Q: What does HSE06 hybrid DFT give for monoclinic SrMgB2O5 (C2/c)?
A: The calculated band gap is 6.96 eV.

Q: What does r2SCAN meta-GGA give for hexagonal MgTiO2 (P6_3/mmc)?
A: The calculated band gap is 1.19 eV.

Task: estimate the HSE06 hybrid DFT result for trigonal TlBa6TiRu4O18 (P-3m1).
Answer: calculated band gap 0.00 eV

Task: estimate the r2SCANh result for Y3Ta9O26F (P21/m).
Answer: calculated band gap 0.45 eV

Task: estimate the HSE06 hybrid DFT result for monoclinic AgCu2Ga3O6 (C2/m).
Answer: calculated band gap 2.24 eV

Q: What does DD-RSH-CAM with spin-orbit coupling give for HgCd2F6 (Immm)?
A: The calculated band gap is 6.74 eV.

Q: What does HSE06 hybrid DFT give for triclinic Zn11SnTe8Se4 (P1)?
A: The calculated band gap is 1.80 eV.

Q: What does G0W0 with spin-orbit coupling give for monoclinic HfGe3O8 (P2/c)?
A: The calculated band gap is 5.35 eV.

Experiment gives Sr2CaMoO6 (P21/c) a band gap of 2.7 eV (powder, diffuse reflectance).
Task: estimate the HSE06 hybrid DFT result for Sr2CaMoO6 (P21/c).
Answer: calculated band gap 3.78 eV

Q: What does DD-RSH-CAM with spin-orbit coupling give for rhombohedral sodium lanthanum titanate (NaLaTi2O6) (R32)?
A: The calculated band gap is 4.50 eV.

In experiments on WO3 (P21/c), the band gap is 2.7 eV (indirect).
Task: estimate the r2SCAN+U result for WO3 (R3).
Answer: calculated band gap 3.55 eV

Task: estimate the HSE06 hybrid DFT result for monoclinic CsAsSe2 (P2_1/c).
Answer: calculated band gap 2.35 eV